First-principles data

formula & space group & case & functional & remark & result & expt. \\
\hline
BaRh2Sn & P63/mmc & - & r2SCAN+D3(BJ)+SOC & - & volume 24.8 Å³/atom & - \\
C3H3N7O3 & P-1 & +0.8% biaxial strain in the (100) plane & HSE06+D3 & - & volume 11.1 Å³/atom & unstrained C3H3N7O3 (P-1): volume = 10.86 Å³/atom (150 K, diffraction) \\
Mn3Fe3Pt2Ni2 & P4mm & at 6 GPa & GGA-PBEsol & - & density of states within about 0.2 eV of the Fermi level 0.861 states/eV per atom; spin polarisation near the Fermi level -7.91 %; largest spin moment on one atom 3.413 μB & - \\
Sb$_2$S$_7$ & P$\bar{1}$ & -1% biaxial strain in the (001) plane & rev-vdW-DF2 & - & energy relative to the unstrained cell 0.730 meV/atom; mean in-plane stress, positive in tension -0.404 GPa & - \\
La$_3$CuN$_3$ & P4/mmm & - & GGA-PBEsol & - & formation energy -1.19 eV/atom & - \\
Zr$_2$Ru$_3$Ni & R$\bar{3}$m & - & HSE06 hybrid DFT & - & formation energy -0.40 eV/atom & - \\
CaLaMn4Ge4 & P4/mmm & - & PBEsol+DMFT & - & largest lasting moment of a d shell in the paramagnet 2.379 μB; largest instantaneous moment of a d shell 2.893 μB & - \\
SnNi$_3$ & I4/mmm & - & r2SCAN meta-GGA & - & density of states within about 0.2 eV of the Fermi level 0.897 states/eV per atom & - \\
Zr2ScRh3 & Immm & on the lattice of Zr2TiRh3 & r2SCAN meta-GGA & - & density of states within about 0.2 eV of the Fermi level 0.599 states/eV per atom & - \\
MoRuIrO$_6$ & P$\bar{3}$m1 & P-3m1 order with 0% unlike pairs & GGA-PBEsol & - & density of states within about 0.4 eV of the Fermi level 0.353 states/eV per atom; spin polarisation near the Fermi level -22.62 %; largest spin moment on one atom 1.674 μB; energy relative to the P3m1 order -0.655 meV/atom & - \\
CdO & Fm-3m & - & MS2 & - & volume 13.1 Å³/atom & volume = 12.94 Å³/atom (diffraction) \\
CdRuNi2C & P4/mmm & - & HSE06 hybrid DFT & without LO-TO splitting & highest zone-center phonon frequency 507 cm-1 & - \\